Calculated properties

C12H10Cl2HgN4O2 in P2/c, No. 13 / r2SCAN+rVV10 / volume 11 Å³ per atom
Li3LuBr6 in C2 / r2SCAN+rVV10 / volume 25 Å³ per atom
ZrNi4Zn8 in I4/mmm, No. 139 / r2SCAN meta-GGA / volume 13 Å³ per atom
NaGaGe in P63/mmc / r2SCAN meta-GGA / volume 23 Å³ per atom
BaCu3Ga2 in C2/m / r2SCAN meta-GGA / volume 20 Å³ per atom
Pd2Au3Sn2 in C2/m, No. 12 / r2SCAN meta-GGA / volume 18 Å³ per atom
CsCdPuS3 in Cmcm, No. 63 / r2SCAN+rVV10 / volume 29 Å³ per atom
ordered Cs1.5Rb0.5NpSe3 in C2/m, No. 12 / r2SCAN+rVV10 / volume 35 Å³ per atom
Sc3Ni8Rh in R3m / r2SCAN meta-GGA / volume 13 Å³ per atom
CsUS3 in P6_3/mmc, No. 194 / r2SCAN+rVV10 / volume 32 Å³ per atom
Rb2NaGaBi2 in Ibam, No. 72 / r2SCAN+rVV10 / volume 36 Å³ per atom
Li6Sr3Ta2O11 in Pmma, No. 51 / r2SCAN meta-GGA / volume 12 Å³ per atom; vs experiment: volume 11.71 Å³/atom (298 K, diffraction)